Simulation summary

## LaPdSi₃ (I4mm, tetragonal)
r2SCAN, for the best-conducting or the mean polarisation results
Epl of the lowest plasmon mode (best-conducting or average polarization): 15.62 eV

## HfPI (Pmmn, orthorhombic)
HSE06+D3 results
net spin moment: 0.00 μB per atom

## Ba₂CaWO₆ (I4/m, tetragonal)
DFT (r2SCAN) results
remark: without LO-TO splitting
highest phonon wavenumber at q = 0 (without LO–TO splitting): 829 cm⁻¹
experimental value: highest zone-centre phonon 834 cm⁻¹ (powder, Raman)

## ZrSn₂S₆ (C2/m, monoclinic)
PBEsol, on the structure from r2SCAN, of the electrons alone, at long wavelengths results
n_PBEsol: 2.822
Δn (PBEsol): 0.966

## TaNbC2 (P63/mmc)
phonons alone in r2SCAN, at 300 K results
mean free path of conduction electrons at 300 K with the r2SCAN meta-GGA: 4.8 nm

## delafossite AgFeO₂ (R3̄m, rhombohedral)
r2SCAN+U results
electron DOS mass: 1.12 m0
smallest vertical gap to the next band up among states near the conduction band edge: 0.31 eV
smallest principal value of the conduction-band effective mass tensor: 0.36 m0
maximum directional electron effective mass: 2.29 m0
energy of the next band above the CBM at the same k-point, relative to the CBM: 0.54 eV
m*_DOS,h: 7.23 m0

## BaY₂NiO₅ (Immm, orthorhombic)
r2SCAN+U results
lowest q = 0 optical vibrational frequency among the two magnetically ordered states: 43 cm⁻¹
Γ-point spin-phonon shift: 63 cm⁻¹

## TlI₃ (C2/m, monoclinic)
r2SCAN, of the electrons alone, at long wavelengths results
refraction index: 2.937
birefringence Δn: 2.313

## PbFCl-type YOCl
hybrid DFT (HSE06) results
V/N: 16.9 Å³/atom
experimental value: volume 16.75 Å³/atom (diffraction)

## LaPdP (P6₃/mmc, hexagonal)
phonons alone in PBEsol, at 300 K results
electron MFP at 300 K: 11.4 nm

## Th2SbAs (R-3m)
DFT (PBEsol) results
V/N: 28.6 Å³/atom

## AgHoTe₂ (P4̄2₁m, tetragonal)
hybrid DFT (HSE06) results
remark: 4f levels left out
calculated bandgap energy: 1.40 eV